Simulation summary

compound  symmetry  system  method  remark  result  experiment
In3Au6BiSb2  P1  -  rev-vdW-DF2  doubtful: it includes the strain energy of another functional's geometry  energy relative to the composition-weighted average of InAu₂Sb and InAu₂Bi in their Pm forms 1.899 meV atom⁻¹  -
tetragonal B₃N₂P  I4̄m2, No. 119  pressure: 6 GPa  GFN1-xTB (tight binding)  without LO-TO splitting  highest-frequency Γ mode without LO–TO splitting 1009 cm⁻¹  -
rhombohedral magnesium cadmium selenide (Mg₂Cd₃Se₅)  R3m, No. 160  -  r2SCAN  without LO-TO splitting  highest-frequency Γ mode without LO–TO splitting 316 cm⁻¹  -
trigonal HfTi₄S₄Se₆  P3m1, No. 156  -3.6% [11̄00] uniaxial strain, lateral dimensions fixed  r2SCAN+D3(BJ)  without LO-TO splitting  highest-frequency Γ mode without LO–TO splitting 385 cm⁻¹  -
LaLuY2O6  Pm  -1% uniaxial strain along [100]  PBEsol  -  volume per atom 14 A^3/atom  -
cubic scandium aluminum oxide (Sc₆Al₂O)  Fm3̄m, No. 225  -  SevenNet-0 (machine-learned potential)  -  longitudinal sound speed in the polycrystalline material 6.658 km s⁻¹; polycrystalline transverse sound velocity 3.304 km s⁻¹; Debye temperature derived from elastic moduli 416.5 K  -
monoclinic MgPb₂Br₅Cl  Cm, No. 8  -  HSE06  -  theoretical lowest direct bandgap 4.279 eV  -
rhombohedral Cd-Y-Zn-Al compound CdY₄Zn₂Al  R3̄m, No. 166  -  r2SCAN+D3(BJ)  -  volume per atom 23 A^3/atom  -
tetragonal cobalt aluminum carbide (Co₈Al₃C)  P422, No. 89  in the unit cell of W₈Al₃C  AM05  -  D(E) averaged from about 0.4 eV below to about 0.4 eV above EF 1.482 states/eV per atom; spin polarisation near the Fermi level -72.26 %; largest atomic spin magnetic moment 1.410 μ_B  -
tetragonal Ir-Ag-Au-Sn compound Ir₂AgAuSn₈  I4/mmm, No. 139  +2.25% shear deformation between [001] and [100]  PBEsol  -  D(E) averaged from about 0.4 eV below to about 0.4 eV above EF 0.431 states/eV per atom; E_strain 0.786 meV atom⁻¹; σ_shear 0.503 GPa  -
hexagonal Hf₂GeN  P6₃/mmc, No. 194  -  HSE06  -  frequency of the lowest Γ-point optical mode (negative values denote imaginary frequencies) 64.66 cm⁻¹  -
tetragonal V-W-Rh compound V₂WRh  P4/mmm, No. 123  -  rSCAN  -  D(E) averaged from about 0.2 eV below to about 0.2 eV above EF 1.077 states/eV per atom  -
tetragonal LaCu₂BiO₂Se₂  P4mm, No. 99  -  PBEsol  -  heat of formation -1.4 eV/atom  -
orthorhombic Fe-Co-Ni-Pt compound FeCoNiPt  Pmmm, No. 47  -  HSE06  -  total magnetic moment per atom 1.6 Bohr magnetons per atom  Fe0.25Co0.25Ni0.25Pt0.25 (alloy, Fm-3m): saturation moment per atom 1.456 μB (50 K, isothermal magnetization curve)
MgTiO3  Cmc21  -  rigid-ion Morse (force field)  -  shear modulus (VRH average) 95.92 GPa; Hill Young's modulus EH 244.3 GPa; Hill-averaged Poisson ratio 0.274; longitudinal sound speed in the polycrystalline material 8.975 km s⁻¹; polycrystalline transverse sound velocity 5.012 km s⁻¹; Debye temperature derived from elastic moduli 759.8 K  MgTiO3 (R-3): Debye temperature 687 K (from elastic constants, from the density and sound velocities measured by Liebermann); MgTiO3 (ilmenite structure, R-3): longitudinal speed of sound 8.38 km/s (polycrystal), transverse speed of sound 4.49 km/s (polycrystal)
triclinic ZrSe₂Cl₂  P1̄, No. 2  -  rVV10  without LO-TO splitting  highest-frequency Γ mode without LO–TO splitting 303 cm⁻¹  -